r2SCAN run on Sc3GaO6 (space group R-3) finished: total magnetic moment per atom = 0.00 μ_B/atom
r2SCAN run on xifengite (Fe5Si3) finished: atomic volume = 11.4 Å³ per atom; vs experimental value: volume 11.58 Å³/atom (diffraction)
r2SCAN run on Pd8PbH4 (space group I4/mmm) finished: modulus of rigidity = 38 GPa, tensile modulus = 105 GPa
G0W0's levels and their symmetry (from r²SCAN, with HSE06's spin-orbit coupling) run on CaPb3Te4 (space group Cmmm), start: r²SCAN finished: energy margin of the topological classification (G0W0) = 0.51 eV, E_inv (G0W0, negative for inverted bands) = 0.51 eV
r2SCAN run on V5SiC2 (space group Cmcm) finished: total magnetic moment per atom = 0.00 μ_B/atom
r2SCAN run on Ti3NbC2 (space group R-3m) finished: total magnetic moment per atom = 0.00 μ_B/atom
r2SCAN run on YCu (space group Cmcm) finished: mass per unit volume = 5.88 g/cm^3, decomposition energy ΔE_d (compound minus competing phases) = 11 meV/atom, energy of cohesion = 4.24 eV atom⁻¹, N(E_F) = 0.83 per eV per atom
PBEsol run on Zr5Ru19P12 (space group P-62m) finished: total magnetic moment per atom = 0.00 μ_B/atom
r²SCAN+rVV10 run on La4GaTe3 (space group P2/c) finished: atomic volume = 33.5 Å³ per atom
r²SCAN+rVV10 run on cubic BAs (space group F-43m) finished: formation energy = -0.12 eV atom⁻¹
r²SCAN+rVV10 run on Ra3Y4O9 (space group R32) finished: mass per unit volume = 7.05 g/cm^3, decomposition energy ΔE_d (compound minus competing phases) = -13 meV/atom, energy of cohesion = 6.47 eV atom⁻¹
r2SCAN run on Fe3Ni3Pt2 (space group Pmmm) finished: mass per unit volume = 12.23 g/cm^3, decomposition energy ΔE_d (compound minus competing phases) = -1 meV/atom, energy of cohesion = 5.16 eV atom⁻¹, N(E_F) = 0.46 per eV per atom